We ran r2SCAN+SOC on CsTlTcFCl5 [Imm2] and found that its formation enthalpy is -1.4 eV atom⁻¹. When A15 V3Sn [Pm-3n] is calculated with r2SCAN, the length of lattice vector a is 4.935 angstrom. In the lab, it shows a = 4.984 Å (A15). When rhombohedral La2AsTe [R-3m] is calculated with r2SCAN+D3(BJ)-ATM, the density of states within about 0.4 eV of the Fermi energy is 0.408 states/eV per atom. When a sheet of monoclinic ordered HfS1.75Se0.25 [Cm] (layer number N = 1) is calculated with rev-vdW-DF2, the calculated min. direct gap is 1.239 eV. We ran LDA on the Sr_{Ba} defect (8-fold site) in tetragonal tribarium silicate [I4/mcm] (1 out of 12) (remark: doubtful: it includes the strain energy of another functional's geometry) and found that its substitutional energy is -0.2 eV. When monoclinic Mg2Sn2GeO8 [C2] is calculated with MACE-MPA-0+D3(BJ) (machine-learned potential), the volume per atom is 12 Å3/atom. When Sc substituting for Zr in Ruddlesden-Popper Ba2ZrO4 [I4/mmm] (1 in 5) is calculated with PBEsol, the calculated largest spacing between adjacent energy levels near the Fermi level is 3.193 eV and the calculated HOMO-LUMO gap is 0.000 eV. When the (11-20) hexagonal HNiOCl surface [P6_3mc] (5.0-Å-thick slab) is calculated with HISS, the net spin moment is 0.5 Bohr magnetons per atom. When tetragonal Cs3KNa4Se2Te2 [I4mm] is calculated with PET-OMat-S (machine-learned potential), the polycrystalline shear wave velocity is 1.507 km s⁻¹ and the Debye temperature (elastic) is 149.9 K. When the neutral V_{Ta} defect in tetragonal ordered Ta0.5Nb0.5W3 [P4/mmm] (32-atom cell, μi = μi(pure element)) is calculated with r2SCAN, the formation energy is 4.7 eV. When the Hf_{Sc} defect in tetragonal ScRh2Pt [P4/mmm] (1 out of 8) is calculated with r2SCAN, the length of lattice vector a is 3.947 angstrom, the lattice parameter c is 3.880 angstrom, the mean dopant–neighbour distance over the 12 closest atoms is 2.774 angstrom and the ΔV_atom/V_atom is 0.207 %. We ran r2SCAN+rVV10 on the (001) surface of SrMg3Cu [P21/m] (13.7 Å film) and found that its density of states within about 0.2 eV of the Fermi energy is 0.626 states/eV per atom. When trigonal Hf4SnS7Se3 [P3m1] is calculated with r2SCAN+D3(BJ), the length of lattice vector a is 3.676 angstrom and the lattice parameter c is 29.98 angstrom. When Mn substituting for As in Cu3AsS4 [I-42m] (1 in 5) is calculated with LDA, the density of states within about 0.4 eV of the Fermi energy is 0.361 states/eV per atom, the spin polarisation near the Fermi level is 16.88 %, the total magnetic moment per cell is 2.182 μB and the maximum site-projected spin moment is 3.383 μB. We ran EV93 on the W_{Mo} defect in triclinic VMo2S4 [P-1] (1 out of 8) and found that its total magnetic moment per cell is 0.033 μB. We ran PBEsol on the Pt_{Ni} defect in hexagonal barium nickelate [P6_3mc] (1 out of 6) and found that its length of lattice vector a is 5.594 angstrom, its lattice parameter c is 4.918 angstrom, its mean dopant–neighbour distance over the 6 closest atoms is 2.011 angstrom and its ΔV_atom/V_atom is 2.900 %. We ran BLYP+D3 on the Ge_{N} defect (next to 1 Al and 3 Ga) in trigonal Ga5AlN4P2 [P3] (1 out of 12) (remark: doubtful) and found that its total magnetic moment per cell is 0.379 μB and its maximum site-projected spin moment is 0.105 μB. When the (110) tetragonal Rh8In surface [I4/mmm] (11.5-Å-thick slab) is calculated with PBEsol, the surface energy σ is 2.7 J m-2. When monoclinic CrMn2SbO6 [P2_1/c] is calculated with r2SCAN (remark: not the ground state), the length of lattice vector a is 5.219 angstrom, the lattice parameter b is 5.371 angstrom and the lattice parameter c is 9.182 angstrom. When it is measured, a = 5.218, b = 5.371 Å (300 K, neutron powder diffraction, on the paper's own axes). When the (001) orthorhombic YZn2Ge2 surface [Cmcm] (7.9-Å-thick slab) is calculated with r2SCAN+SOC, the work function φ is 4.0 eV. When orthorhombic Ca6Zn5Ga [Cmmm] is calculated with SG4, the density of states within about 0.4 eV of the Fermi energy is 0.623 states/eV per atom. When the Sc_{Ta} defect (site 1 of 3) in monoclinic Ti5Ta5W2 [C2/m] (1 out of 15) is calculated with r2SCAN, the density of states within about 0.4 eV of the Fermi energy is 1.276 states/eV per atom. We ran PET-OMAD-S (machine-learned potential) on trigonal In4GaB3Sb8 [P3m1] and found that its volume per atom is 27 Å3/atom. We ran r2SCAN on the Ti_{Cu} defect in delafossite copper indium oxide (1 out of 7) (remark: doubtful: the moment doesn't fit the electron count, so bands are partly filled on this k-mesh) and found that its calculated largest spacing between adjacent energy levels near the Fermi level is 0.392 eV and its calculated HOMO-LUMO gap is 0.000 eV.